First-principles data

Task: estimate the HSE03 result for Cd₈S₅Se₃ (P3m1).
Answer: calculated direct gap Eg,dir 1.471 eV

Q: What does GW (G₀W₀@PBE) give for KI (potassium iodide) (P6₃/mmc) (P = 1 GPa)?
A: The calculated direct gap Eg,dir is 5.945 eV.
In the lab, KI (rocksalt, Fm-3m) at ambient pressure shows a band gap of 6.0 eV.

Q: What does DFT-PBEsol give for Ge₃N₈Si₃ (P3) (biaxial ε∥ = +2%, (112̄0) plane)?
A: The calculated direct gap Eg,dir is 3.068 eV.

Task: estimate the GW (G₀W₀@PBE) result for C₂SiTi (P3m1) (P = 3 GPa).
Answer: calculated direct gap Eg,dir 1.752 eV

Q: What does B3PW91 give for GeSi3 (R3m) (at 3 GPa)?
A: The calculated direct gap Eg,dir is 2.377 eV.

Task: estimate the HSE06@PBE result for Al₃CdGaO₈Zn (R3m).
Answer: calculated direct gap Eg,dir 4.559 eV

Q: What does HSE06@PBE give for K₂O₆SbTa (P4/mmm) (+3% [110] uniaxial strain)?
A: The calculated direct gap Eg,dir is 2.786 eV.

Q: What does rev-vdW-DF2 give for α-quartz silicon dioxide?
A: The calculated direct gap Eg,dir is 6.996 eV.
In the lab, SiO2 (P42/mnm) shows an optical gap of 8.75 eV (single crystal, 290 K, optical absorption threshold).

Task: estimate the HSE06@PBE result for B₆Sb (R3̄m).
Answer: calculated direct gap Eg,dir 3.090 eV

Task: estimate the GW (G₀W₀@PBE) result for LaAlP2 (P3m1).
Answer: calculated direct gap Eg,dir 1.481 eV

Task: estimate the PBE0@PBE result for ZnP₂O₆ (zinc metaphosphate) (C2/c).
Answer: calculated direct gap Eg,dir 7.443 eV

Q: What does DFT-PBE give for Pb5S3Te2 (R-3m) (+1.6% biaxial strain in the (0001) plane)?
A: The calculated direct gap Eg,dir is 0.643 eV.

Task: estimate the PBE0 result for rhombohedral barium titanium oxide (biaxial ε∥ = +1.5%, (0001) plane).
Answer: calculated direct gap Eg,dir 5.052 eV
Measurements on unstrained BaTiO3 (P4mm) find a smallest direct gap of 3.05 eV (298 K, optical absorption).

Task: estimate the DFT-PBEsol result for zinc-blende CdTe (F-43m).
Answer: calculated direct gap Eg,dir 0.476 eV
In the lab, it shows a band gap of 1.56 eV (zincblende, 300 K).

Q: What does DFT-r2SCAN give for GeO₆Si₂ (C222)?
A: The calculated direct gap Eg,dir is 5.417 eV.

Task: estimate the HSE06@PBE result for Al6P5As (P3m1) (at 2 GPa).
Answer: calculated direct gap Eg,dir 3.000 eV